HSE06 predicts that ordered Ga0.25Al0.75N in R3m (at 8 GPa) has a theoretical band gap of 4.2 eV. Measurements on Ga0.25Al0.75N (alloy, P63mc) find a band gap of 5.2 eV (film, doped, 295 K, photoluminescence).

LDA gives the lanthanum cobalt germanide LaCo2Ge2 in I4/mmm a theoretical band gap of 0.0 eV.

PBEsol predicts that the strontium magnesium hydride SrMg2H6 in P-31m has a lowest optical phonon at the zone centre (negative if imaginary) of 64.35 cm⁻¹, a mean electronic relative permittivity of 3.796, a long-wavelength refractive index (mean over directions) of 1.948 and a birefringence (extraordinary less ordinary index) of -0.052.

rev-vdW-DF2 gives the lithium silver silicide LiAg2Si in Fm-3m a lowest optical phonon at the zone centre (negative if imaginary) of 96.02 cm⁻¹.

PBEsol gives AgIn2Ga intermetallic in Cm a bulk modulus of 58 GPa.

HSE06 predicts that RbLiTeI6 in P312 has a theoretical band gap of 2.7 eV.

SevenNet-0 (machine-learned potential) gives Mg5CdIr4Ag2 in I4/mmm an energy of formation of -0.2 eV/atom.

r2SCAN gives Mg3HgSe2Te2 in P3m1 (remark: without LO-TO splitting) a top optical phonon of 301 cm-1.

HISS predicts that MoRh2Zn in P4/mmm has a volume of 14 Å³/atom.

PET-OMAD-S (machine-learned potential) predicts that SrMg2Sn2 intermetallic in I4/mmm has an energy of formation of -0.5 eV/atom.

PBEsol predicts that ordered Hg0.5Zn0.5Se in Pmc21 has a bulk modulus of 57 GPa.

DD-r²SCANH predicts that InGaAl2P4 in Cm has a theoretical smallest direct gap of 2.714 eV.